Sc2PSe [P4/mmm] by r2SCAN → rms group velocity of electrons at the Fermi energy 7.00 10⁵ m/s, a-axis plasma frequency 4.79 eV, plasma energy along the b direction 4.79 eV, Drude plasma frequency for E ∥ c 4.96 eV
trigonal BaGa₂H [P3m1] by PBEsol → average volume per atom 20.4 A^3/atom
Hf8Tl3PbC4 [Pmm2] by r2SCAN → density 13.40 g/cm^3, formation energy with respect to competing phases -11 meV per atom, atomisation energy per atom 6.39 eV atom⁻¹, total density of states (TDOS) at EF 0.20 per eV per atom
orthorhombic Al₃BS₆ [Pmn2₁], (110) facet by r2SCAN → E_surf 0.30 J/m²
GaAl(H2S)BrCl5·H2O [P21] by r2SCAN+rVV10 → enthalpy of formation -1.19 eV atom⁻¹
kusachiite (bismuth cuprate) by harmonic phonons (r2SCAN+U, with PBEsol+U's Born charges) → r2SCAN+U frequency of the lowest zone-center optical mode (imaginary reported as negative) 40 cm⁻¹, centroid of the r2SCAN+U phonon DOS 286 cm⁻¹, phonon zero-point energy EZP from r2SCAN with a Hubbard U correction 53.2 meV per atom, maximum phonon frequency (r2SCAN+U) 594 cm⁻¹, harmonic volumetric phonon heat capacity ρc_v at 298 K calculated with r²SCAN+U 2.27 MJ/(m³·K)
MnCoIr4Al2 [P4/mmm] by r2SCAN → rigidity modulus 124 GPa, Young's modulus (Y) 319 GPa
orthorhombic CoNi [Pmma] by r2SCAN → density 9.19 g/cm^3, formation energy with respect to competing phases -9 meV per atom, atomisation energy per atom 4.71 eV atom⁻¹, total density of states (TDOS) at EF 0.55 per eV per atom
monoclinic Sb₃AsO₆ [P2₁], (100) facet by r2SCAN+rVV10 → E_surf 0.22 J/m²
MgAl2S4 [Fd-3m], start: r²SCAN by G0W0 from r2SCAN → G0W0-corrected r2SCAN minimum direct band gap 4.30 eV, difference between the direct and fundamental band gaps (G0W0 from r2SCAN) 0.06 eV [experiment: MgAl2S4 (Pnma): band gap = 4.14 eV (single crystal, 300 K, optical energy gap)]
tetragonal Mg₂BeSi₃P₆ [I4̄2d], (110) facet by r2SCAN → VBM depth below vacuum 5.63 eV
Nb2ReB2 [P4/mbm], (111) surface by PBEsol → E_surf 3.60 J/m²
NpWO6 [Pc] by r2SCAN+U → bulk modulus B0 31 GPa
trigonal Hf₃TeSe₅ [P31m] by HSE06 → calculated minimum direct band gap 1.82 eV
orthorhombic KBa₂GaO₄ [Pnma] by r2SCAN → average volume per atom 17.7 A^3/atom
hexagonal ScAl₃C₃ [P6₃/mmc] by HSE06 → HSE06 Fermi surface complexity factor for electrons 4.6, HSE06 electron effective mass along the lightest direction 0.30 m_e, me* (HSE06, heaviest direction) 0.72 m_e, smallest HSE06-calculated vertical energy difference between the electron band and the next band near the CB edge 0.13 eV, assured n-type complexity factor calculated with the HSE06 hybrid functional 4.6, assured HSE06 electron DOS effective mass 1.04 m_e
tetragonal ZnGa₂SnP₄ [I4̄2m], (103) facet by r2SCAN → E_surf 0.92 J/m²
MgAu2O4 [P21/c], (111) surface by r2SCAN → E_surf 1.03 J/m²
trigonal Mn₃CoPd₂ [P3̄m1] by G0W0 from PBEsol → electron lifetime at 2 eV (G0W0 on PBEsol) 3.7 fs, electron IMFP at 2 eV from PBEsol-based G0W0 1.4 nm, electron IMFP at 5 eV from PBEsol-based G0W0 0.8 nm, inelastic lifetime τ of 2 eV holes from PBEsol-based G0W0 3.9 fs, inelastic mean free path λh for holes at 2 eV from one-shot GW with a PBEsol starting point 0.7 nm, ratio of majority-spin to minority-spin electron inelastic mean free paths at 2 eV (G0W0 on PBEsol) 17.2
beta-NaFeO2-type zinc germanium dinitride, temperature: 300, grain: 2 by Boltzmann equation in r2SCAN → direction-averaged lattice contribution to the thermal conductivity at 300 K from Boltzmann transport theory at the r2SCAN level 64.45 W/m-K, lattice thermal conductivity along the least conductive direction at 300 K (BTE, r2SCAN) 62.44 W/m-K, lattice thermal conductivity anisotropy ratio κ_max/κ_min at 300 K (BTE, r2SCAN) 1.08, mean relative phonon linewidth at 300 K (BTE, r2SCAN) 0.72 %, r2SCAN BTE coherent share of κ_lat at 300 K 0.31 %, r2SCAN-BTE mean phonon thermal conductivity κph at 300 K with 2 nm grains 1.65 W/m-K
Mo2IrB6 [Cmcm] by r2SCAN → rigidity modulus 242 GPa, Young's modulus (Y) 576 GPa
triclinic Be₂B₃C₂N₇ [P1], (072) facet by r2SCAN+rVV10 (remark: may be polar) → E_surf 2.80 J/m²
tetragonal CaNdO₂ [I4₁/amd] by r2SCAN → rigidity modulus 81 GPa, Young's modulus (Y) 202 GPa
orthorhombic Zn₂InNS₂ [Cmc2₁], temperature: 300 by r2SCAN+rVV10 → lattice thermal conductivity along the c axis at 300 K (BTE, r2SCAN) 15.77 W/m-K